Simulation summary

Q: What does PBEsol give for rhombohedral ordered Ge<sub>0.6</sub>Si<sub>0.4</sub> (R-3m, #166)?
A: The length of lattice vector a is 3.937 Å, the lattice constant c is 48.20 Å, the ρ is 4.221 g/cm^3, the mean distance to the closest neighbouring atom is 2.402 Å, the shortest center-to-vertex distance in the Si coordination polyhedron is 2.390 Å and the longest Si–neighbour distance in the first coordination sphere is 2.407 Å.

Task: estimate the PBE+D3(BJ) result for rhombohedral ordered NiS<sub>0.5</sub>Te<sub>0.5</sub> (R3m, #160) ((0001) biaxial strain, ε = -2.4%).
Answer: length of lattice vector a 3.490 Å, lattice constant c 18.58 Å, ρ 7.042 g/cm^3, mean distance to the closest neighbouring atom 2.300 Å, shortest center-to-vertex distance in the Ni coordination polyhedron 2.148 Å and longest Ni–neighbour distance in the first coordination sphere 2.459 Å

When LaTaO4 (Cmc21) is measured, a = 3.946, b = 14.706, c = 5.664 Å (diffraction, on the paper's own axes).
Q: What does PBE give for orthorhombic lanthanum tantalate (Cmc2<sub>1</sub>, #36) ((001) biaxial strain, ε = -2.4%)?
A: The length of lattice vector a is 3.877 Å, the b-axis length is 14.63 Å, the lattice constant c is 5.809 Å, the ρ is 7.737 g/cm^3, the mean distance to the closest neighbouring atom is 2.025 Å and the shortest center-to-vertex distance in the Ta coordination polyhedron is 1.900 Å.

Q: What does PBE give for rhombohedral SrLi<sub>4</sub>CTe (R3m, #160)?
A: The length of lattice vector a is 4.256 Å, the lattice constant c is 24.29 Å, the ρ is 3.334 g/cm^3, the mean distance to the closest neighbouring atom is 2.441 Å, the shortest center-to-vertex distance in the Sr coordination polyhedron is 2.762 Å and the longest Sr–neighbour distance in the first coordination sphere is 3.499 Å.

Q: What does PBE+U give for orthorhombic RbFeBO<sub>3</sub> (P2<sub>1</sub>2<sub>1</sub>2<sub>1</sub>, #19)?
A: The length of lattice vector a is 7.146 Å, the b-axis length is 7.150 Å and the lattice constant c is 7.183 Å.

Task: estimate the PBEsol result for tetragonal ordered Cs<sub>0.5</sub>K<sub>0.5</sub>HF<sub>2</sub> (I422, #97) ((001) biaxial strain, ε = +1.6%).
Answer: length of lattice vector a 6.020 Å, lattice constant c 7.241 Å, ρ 3.164 g/cm^3, mean distance to the closest neighbouring atom 1.602 Å, shortest center-to-vertex distance in the Cs coordination polyhedron 2.961 Å and longest Cs–neighbour distance in the first coordination sphere 2.961 Å

Task: estimate the PBE+U result for tetragonal Na<sub>2</sub>LiCrO<sub>3</sub> (P4<sub>2</sub>/mnm, #136).
Answer: length of lattice vector a 9.124 Å and lattice constant c 4.466 Å

Q: What does PBEsol give for YSc2GaN4 (Cm)?
A: The length of lattice vector a is 10.47 Å, the b-axis length is 3.180 Å, the lattice constant c is 5.674 Å, the ρ is 5.406 g/cm^3, the mean distance to the closest neighbouring atom is 2.159 Å and the angle between the a and c axes of the conventional cell is 97.95 degrees.

Q: What does PBE give for Pb2ZrTiO6 (P4mm) (-3% uniaxial strain along [001])?
A: The length of lattice vector a is 5.714 Å, the lattice constant c is 4.300 Å, the ρ is 7.681 g/cm^3, the mean distance to the closest neighbouring atom is 2.055 Å, the shortest center-to-vertex distance in the Pb coordination polyhedron is 2.548 Å and the longest Pb–neighbour distance in the first coordination sphere is 2.548 Å.

Q: What does PBE give for trigonal CrMoN<sub>2</sub> (P3m1, #156) (ordered, space group P3m1, 12% unlike pairs) (remark: doubtful)?
A: The length of lattice vector a is 2.791 Å, the lattice constant c is 10.86 Å, the ρ is 7.981 g/cm^3 and the mean distance to the closest neighbouring atom is 2.086 Å.

Task: estimate the PBE result for orthorhombic TiNb (Cmmm, #65) ((010) biaxial strain, ε = +2%).
Answer: length of lattice vector a 3.327 Å, b-axis length 4.522 Å, lattice constant c 4.734 Å, ρ 6.564 g/cm^3, mean distance to the closest neighbouring atom 2.807 Å and shortest center-to-vertex distance in the Ti coordination polyhedron 2.807 Å

Task: estimate the LDA result for Mg2Br3I (P-6m2).
Answer: length of lattice vector a 4.529 Å, lattice constant c 10.53 Å, ρ 3.685 g/cm^3 and mean distance to the closest neighbouring atom 2.589 Å

When unstrained Ni (Fm-3m) is measured, the density is 8.9 g/cm³ (fibre). When unstrained Ni (α, hcp, P63/mmc) is measured, a = 2.5, c = 4.09 Å.
Task: estimate the PBEsol result for hcp nickel (P6<sub>3</sub>/mmc, #194) ((0001) biaxial strain, ε = +3%).
Answer: length of lattice vector a 2.520 Å, lattice constant c 3.922 Å, ρ 9.036 g/cm^3, mean distance to the closest neighbouring atom 2.442 Å, shortest center-to-vertex distance in the Ni coordination polyhedron 2.442 Å and longest Ni–neighbour distance in the first coordination sphere 2.520 Å

Q: What does PBE+D3(BJ) give for hexagonal AlB<sub>5</sub>N<sub>6</sub> (P-6m2, #187)?
A: The length of lattice vector a is 2.644 Å, the lattice constant c is 19.66 Å, the ρ is 2.302 g/cm^3 and the mean distance to the closest neighbouring atom is 1.527 Å.

Task: estimate the PBE+D3(BJ) result for trigonal Ti<sub>2</sub>ReMoS<sub>8</sub> (P3m1, #156).
Answer: length of lattice vector a 3.236 Å, lattice constant c 23.43 Å, ρ 4.958 g/cm^3, mean distance to the closest neighbouring atom 2.404 Å, shortest center-to-vertex distance in the Mo coordination polyhedron 2.416 Å and longest Mo–neighbour distance in the first coordination sphere 2.422 Å

Q: What does r2SCAN give for monoclinic ordered TiNiGe<sub>0.5</sub>Si<sub>0.5</sub> (P2<sub>1</sub>/m, #11) ((010) biaxial strain, ε = -1%)?
A: The length of lattice vector a is 6.122 Å, the b-axis length is 3.714 Å, the lattice constant c is 6.973 Å, the ρ is 6.575 g/cm^3, the mean distance to the closest neighbouring atom is 2.402 Å and the shortest center-to-vertex distance in the Ni coordination polyhedron is 2.285 Å.

Q: What does PBEsol give for InGaAl2P4 (Pmm2)?
A: The length of lattice vector a is 3.931 Å, the b-axis length is 7.885 Å, the lattice constant c is 5.543 Å, the ρ is 3.503 g/cm^3 and the mean distance to the closest neighbouring atom is 2.382 Å.

Q: What does PBE give for In3AlN4 (P3m1)?
A: The length of lattice vector a is 3.462 Å, the lattice constant c is 11.31 Å, the ρ is 6.044 g/cm^3 and the mean distance to the closest neighbouring atom is 2.070 Å.

Q: What does r2SCAN give for monoclinic ordered Na<sub>0.75</sub>Li<sub>0.25</sub>NbO<sub>3</sub> (C2, #5) ((001) biaxial strain, ε = -1.5%)?
A: The length of lattice vector a is 5.472 Å, the b-axis length is 8.884 Å, the lattice constant c is 10.82 Å, the ρ is 4.039 g/cm^3, the mean distance to the closest neighbouring atom is 1.966 Å and the shortest center-to-vertex distance in the O coordination polyhedron is 1.871 Å.

Q: What does PBE give for rhombohedral WTiCAl (R3m, #160)?
A: The length of lattice vector a is 3.029 Å, the lattice constant c is 20.75 Å, the ρ is 8.180 g/cm^3 and the mean distance to the closest neighbouring atom is 2.282 Å.

Experiment gives LaScO3 (perovskite, Pnma) at ambient pressure a density of 5.786 g/cm³ (from unit-cell volume).
Task: estimate the r2SCAN result for trigonal lanthanum scandate (P3m1, #156) (pressure: 8 GPa).
Answer: length of lattice vector a 3.654 Å, lattice constant c 5.672 Å, ρ 5.869 g/cm^3, mean distance to the closest neighbouring atom 2.175 Å, shortest center-to-vertex distance in the Sc coordination polyhedron 1.987 Å and longest Sc–neighbour distance in the first coordination sphere 2.126 Å

Task: estimate the r2SCAN result for orthorhombic Hf<sub>3</sub>N<sub>2</sub>O<sub>3</sub> (Cmcm, #63) (uniaxial strain ε = +2.25% along [001]).
Answer: length of lattice vector a 3.991 Å, b-axis length 10.44 Å, lattice constant c 10.72 Å, ρ 9.095 g/cm^3, mean distance to the closest neighbouring atom 2.076 Å and shortest center-to-vertex distance in the O coordination polyhedron 2.055 Å

Q: What does rev-vdW-DF2 give for trigonal ordered W<sub>0.5</sub>Mo<sub>0.5</sub>Se<sub>1.25</sub>Te<sub>0.75</sub> (P3m1, #156) (uniaxial strain ε = -3% along [11-20])?
A: The length of lattice vector a is 3.377 Å, the lattice constant c is 27.05 Å, the ρ is 8.466 g/cm^3, the mean distance to the closest neighbouring atom is 2.581 Å, the shortest center-to-vertex distance in the Te coordination polyhedron is 2.704 Å and the longest Te–neighbour distance in the first coordination sphere is 2.730 Å.

When unstrained YCr6Ge6 (HfFe6Ge6-type, P6/mmm) is measured, a = 5.169, c = 8.279 Å (powder X-ray diffraction).
Q: What does PBEsol give for hexagonal YCr<sub>6</sub>Ge<sub>6</sub> (P6/mmm, #191) (uniaxial strain ε = -0.5% along [0001])?
A: The length of lattice vector a is 5.044 Å, the lattice constant c is 8.182 Å, the ρ is 7.706 g/cm^3, the mean distance to the closest neighbouring atom is 2.536 Å, the shortest center-to-vertex distance in the Ge coordination polyhedron is 2.509 Å and the longest Ge–neighbour distance in the first coordination sphere is 3.173 Å.